First-principles data

MgSc2S4 thiospinel by HSE → calculated electronic band gap 2.61 eV [measured: band gap 3.0 eV (powder, 300 K, optical)]
Al4Sb3N [P-43m] by HSE → calculated electronic band gap 0.00 eV
MnPd3O6 [Cmmm] by a search for hops corrected in HSE06 (with a learned potential, which alone relaxed some or all structures) → HSE06 migration barrier of interstitial Cu along the lowest-energy path 1.021 eV
Ag8Al7RhTe16 [I-4] by HSEsol → volumetric mass density 5.61 g/cm³, energy above the lowest-energy combination of other phases 77 meV per atom
ThSc2Co [Pnma] by r2SCAN+rVV10 → shear modulus of elasticity 34 GPa, tensile modulus 87 GPa
MnIrO4 [I41md] by r²SCAN (remark: the crystal is unstable) → energy required to liberate one O2 molecule 2.74 eV per molecule
BaMg2(PO4)2 [P-3] by r2SCAN0 → formation energy -3.01 eV/atom
LuMg4Ga2 [Cmmm] by r²SCAN → volumetric mass density 4.63 g/cm³, energy above the lowest-energy combination of other phases 62 meV per atom, cohesive energy (E_coh) 2.64 eV/atom, DOS(EF) 0.34 per eV per atom
HfTaV4 [F-43m] by r²SCAN → formation energy -0.02 eV/atom
Cs2SnSe3 [C2/m], neutral vacancy on the tin sublattice by r2SCAN+rVV10 → total magnetic moment difference (cell with one vacancy minus perfect cell) 0.00 μ_B
W3Fe2Si3 [P6_3/mcm] by r²SCAN → average volume per atom 12.9 Å³/atom
MgCdTe2 (11-20) [P3m1] by r2SCAN+rVV10 → surface energy 0.39 J m-2
Zr4BN [P2/m] by r²SCAN → formation energy -0.87 eV/atom
Ir3Ge7 [Im-3m] by r²SCAN → shear modulus of elasticity 100 GPa, tensile modulus 249 GPa
Ag3Hg2In3Te8 [P-4] by HSE → calculated electronic band gap 0.69 eV
ZrTi2 [P6/mmm], spin polarization neglected by r2SCAN+rVV10 → volumetric mass density 5.40 g/cm³, cohesive energy (E_coh) 5.23 eV/atom, DOS(EF) 0.983 per eV per atom
alpha-Pb3V2O8 [C2] by G0W0@r2SCAN (with r2SCAN's spin-orbit coupling added) → calculated minimum direct band gap (G0W0+SOC) 4.49 eV, calculated G0W0+SOC direct–fundamental gap difference 0.06 eV
TiVO4 [C222_1] by r2SCAN+U+rVV10 → calculated minimum vertical gap between the valence and conduction bands 0.10 eV
Zr2O [P-31m] by r2SCAN+rVV10 → volumetric mass density 6.97 g/cm³, cohesive energy (E_coh) 6.97 eV/atom, DOS(EF) 0.335 per eV per atom
TiV3O9 [P21/c] by r2SCAN+U (remark: the magnetic order is undecided) → maximum local magnetic moment 0.69 μ_B, magnetic polarization J 0.07 T, energy by which FM order is favored over the best competing order 0.0 meV per magnetic atom
BaAg [Pnma] by r²SCAN (remark: another defect is cheaper) → lowest energy change on exchanging the positions of two dissimilar atoms 2.55 eV
huntite-type SmAl3(BO3)4 by DD-r2SCANH (remark: 4f levels left out) → calculated electronic band gap 9.11 eV
Ba7FeNb4V4O24 [C2] by HSE → magnetization M 0.00 μB/atom
Ca2TmInSe5 [Cmc2_1] by r2SCAN+rVV10 (remark: 4f moments left out) → magnetization M 0.00 μB/atom